First-principles data

1. K₂Ni₅Sn₃ (I4/mmm, #139): DFT-PBE magnetic moment per atom 0.00 μ_B/atom
2. FePd (P3m1): DFT-PBEsol magnetic moment per atom 1.56 μ_B/atom [expt.: Fe0.5Pd0.5 (alloy, Fm-3m): saturation moment per atom 1.586 μB]
3. Heusler MnRu₂Si, biaxially strained by +1.5% in the (001) plane: DFT-PBE magnetic moment per atom 0.75 μ_B/atom
4. Mo₁₂NiAl₃ (Pmmm, #47): DFT-PBE magnetic moment per atom 0.00 μ_B/atom